Computed values

monoclinic PbHgK2O4 (P2/m) | DFT (PBEsol) (remark: doubtful: the gap is so narrow that the bands may be crossed or inverted) | theoretical band gap 0.13 eV
monoclinic SbS2 (C2/m), -0.5% isotropic strain within the (001) plane | r²SCAN+D3(BJ) | lowest optical phonon at the zone centre (negative if imaginary) 48.66 cm⁻¹
triclinic Ga2MnSO3 (P1) | DFT (PBEsol) (remark: not the ground state) | volume 14.9 Å³ per atom
Nb3Ni2 (I4/mmm), on the lattice of Nb3Pd2 | r²SCAN-L | density of states within about 0.2 eV of the Fermi level 1.059 states/eV per atom
monoclinic Ga2InTe2 (Cm) | HSE06 hybrid DFT | density of states within about 0.4 eV of the Fermi level 0.271 states/eV per atom | energy of mixing from In3Te2 and Ga3Te2 in the R-3m structure 4.325 meV/atom
GaBN2 (P-4m2) | HSE06 hybrid DFT | volume 8.3 Å³ per atom
CuAgAl2C2O2Cl8 (P1), -1.5% uniaxial strain along [010] | PET-OMat-S+D3(BJ) (machine-learned potential) | volume 23.6 Å³ per atom
tetragonal InTiSc2O (P4/mmm) | SevenNet-0 (machine-learned potential) (remark: doubtful: it relaxed to a cell whose proportions differ from the given one's by over 8%) | lowest optical phonon at the zone centre (negative if imaginary) 88.36 cm⁻¹
LaY3Se8 (Cm) | r2SCAN meta-GGA | mean electronic relative permittivity 7.382 | long-wavelength refractive index (mean over directions) 2.717
tetragonal Al2GaP2Sb (I-4m2), pressure: 2 GPa | PBEsol+D3 | volume 22.3 Å³ per atom
cubic FeCrTa2 (Fm-3m), +3% isotropic strain within the (001) plane | DFT (PBEsol) | lowest optical phonon at the zone centre (negative if imaginary) 147.9 cm⁻¹
CaNbP (P4/nmm) | r²SCAN+rVV10 | volume 19.9 Å³ per atom
tetragonal AgScCa2O4 (P4/mmm) | MACE-MPA-0+D3(BJ) (machine-learned potential) | lowest optical phonon at the zone centre (negative if imaginary) -109.0 cm⁻¹
rhombohedral W3Hf2 (R-3m) | DFT (PBEsol) (remark: without LO-TO splitting) | top optical phonon 183 cm⁻¹
tetragonal HfCo2Si2 (I4/mmm), -1% isotropic strain within the (110) plane | DFT (PBEsol) | volume 12.8 Å³ per atom
NbW4Mo (C2/m) | HISS | volume 15.9 Å³ per atom
rhombohedral SnRu2Ba (R-3m) | r²SCAN+D3(BJ)-ATM | net moment 0.38 μB per atom
Cs3KAu2As2 (Pm) | HSE06 hybrid DFT | mean electron mass 0.36 electron masses
cubic Zr4C3N (Pm-3m), in the Ti4C3N lattice | rev-vdW-DF2 | density of states within about 0.2 eV of the Fermi level 0.173 states/eV per atom
orthorhombic NbTiC2 (Pmm2), in the WNbC2 lattice | HSE06 hybrid DFT | theoretical band gap 0.00 eV
Cd5SSe3Te (I4mm) | r²SCAN+SOC | density of states within about 0.2 eV of the Fermi level 0.089 states/eV per atom
2H delafossite copper aluminum oxide | PET-OMat-S (machine-learned potential) | volume 10.2 Å³ per atom [experiment: volume 9.99 Å³/atom (diffraction)]
tetragonal ZnPdLa2As2O2 (P-4m2), +0.8% isotropic strain within the (110) plane | r2SCAN meta-GGA | density of states within about 0.2 eV of the Fermi level 0.446 states/eV per atom | energy relative to the unstrained cell 0.976 meV/atom | mean in-plane stress, positive in tension 1.001 GPa
ZnSnN2 (R-3m) | DFT (PBEsol) | energy of formation 0.15 eV per atom
monoclinic InSbS4 (P2/m), [010] axis strained by -1.5%, remaining dimensions unchanged | optPBE-vdW | energy relative to the unstrained cell 2.044 meV/atom | uniaxial stress, positive in tension -1.713 GPa
YSc3In2N6 (P3m1) | optB86b-vdW | mean electron mass 0.35 electron masses
trigonal CuAcSeO6 (P312) | r²SCAN+rVV10 | largest spin moment on one atom 1.014 μB
rhombohedral Cd6S3Se2Te (R3m) | DFT (PBEsol) | energy of formation -0.55 eV per atom
trigonal GaInTe (P3m1), +1% [0001] uniaxial strain | r²SCAN+SOC | theoretical band gap 0.00 eV
monoclinic Cu2SiS3, +3% isotropic strain within the (001) plane | r2SCAN meta-GGA | lattice constant a 6.497 Å | lattice constant b 11.44 Å | lattice constant c 6.202 Å | density 3.835 g/cm³ | mean distance to the nearest neighbour 2.196 Å | shortest distance from Si to its first shell of neighbours 2.116 Å [experiment: Cu2SiS3 (low-temperature form, Cc): a = 5.29, c = 10.156 Å (298 K, on the paper's own axes); unstrained Cu2SiS3 (low-temperature, Cc): density 3.63 g/cm³]
tetragonal ordered Mg0.5Zn0.5PbAs2 (I-4), in the MgZnSn2As4 lattice | HSE06 hybrid DFT | theoretical smallest direct gap 0.276 eV
trigonal Ga4In2PSb5 (P3m1) | HISS | volume 28.7 Å³ per atom